DFT results

With r2SCAN meta-GGA, we obtain for D019 GaTi₃ a mean atomic volume of 16.2 Å3/atom. Measurements on it find a volume of 16.54 Å³/atom (diffraction). Calculations on K₄SeS in P4/mmm with HSE06 hybrid DFT yield a mean atomic volume of 36.0 Å3/atom. With r2SCAN meta-GGA, we obtain for Nb39O40 in R-3 (no spin) a mean atomic volume of 12.4 Å3/atom. Calculations on Sn₂BeMgP₄ in I-4 with r2SCAN meta-GGA yield a mean atomic volume of 22.3 Å3/atom. Calculations on vanadyl arsenate in Pnma with r2SCAN+rVV10 yield a mean atomic volume of 12.5 Å3/atom. In the lab, VO(AsO4) (P21/c) shows a volume of 11.92 Å³/atom (298 K, diffraction). With r2SCANh, we obtain for OsAsP in Pmn2₁ a mean atomic volume of 15.7 Å3/atom. With r2SCAN+rVV10, we obtain for GeB31P32H in R3m (no spin) a mean atomic volume of 11.7 Å3/atom. Calculations on AcB₂C in R-3m with r2SCAN meta-GGA yield a mean atomic volume of 14.1 Å3/atom. With r2SCAN+rVV10, we obtain for PbZn11Te8Se4 in P1 a mean atomic volume of 27.1 Å3/atom. With r2SCAN+rVV10, we obtain for Ta₃HfGe₂C₃ in P3m1 a mean atomic volume of 13.4 Å3/atom. Calculations on FeLi₂O₂ in P4₂/nmc with r2SCAN+U yield a mean atomic volume of 9.9 Å3/atom. With r2SCAN meta-GGA, we obtain for PbPd₂La₂ in P4/mbm a mean atomic volume of 25.3 Å3/atom. When it is measured, the volume is 24.87 Å³/atom (diffraction).